{"formula": "monoclinic copper phosphide CuP2", "sg": "P21/c", "case": "+1.5% [010]/[001] shear strain", "measured": "unstrained CuP2 (P21/c): band gap = 1.55 eV (optical absorption edge at room temperature)", "xc": "DFT (LDA)", "computed E_gap [eV]": 0.8}
{"formula": "monoclinic gallium aluminum nitride Ga2AlN3", "sg": "Cm", "case": "+3% (100) biaxial strain", "xc": "DFT-PBEsol", "lattice parameter a [Å]": 11.43, "lattice parameter b [Å]": 3.253, "c lattice constant [Å]": 7.718, "calculated density [g/cc]": 5.025, "mean distance to the closest neighbouring atom [Å]": 1.935, "shortest center-to-vertex distance in the Ga coordination polyhedron [Å]": 1.955}
{"formula": "trigonal PbSiN2", "sg": "P3m1", "xc": "optB88-vdW", "cell volume per atom [Å³ per atom]": 16}
{"formula": "Rb2SnAs2", "sg": "Ibam", "xc": "PET-MAD-S 1.6 (machine-learned potential)", "E_f [eV atom⁻¹]": -0.5}
{"formula": "orthorhombic ordered TiSe0.5S0.5", "sg": "Imm2", "xc": "GFN1-xTB (tight binding)", "cell volume per atom [Å³ per atom]": 17}
{"formula": "Ag3Au3Sn2", "sg": "R3m", "xc": "DFT-PBE", "N(E) within ~0.2 eV of E_F [states/eV per atom]": 0.217}
{"formula": "rhombohedral yttrium gallium nitride YGaN2", "sg": "R-3m", "xc": "r2SCAN+rVV10", "remark": "doubtful: it includes the strain energy of another functional's geometry", "E_f [eV atom⁻¹]": -1.1}
{"formula": "tetragonal SiTi", "sg": "I-4m2", "xc": "optB86b-vdW", "N(E) within ~0.2 eV of E_F [states/eV per atom]": 0.401, "average band velocity magnitude at E_F [10⁵ m/s]": 3.999}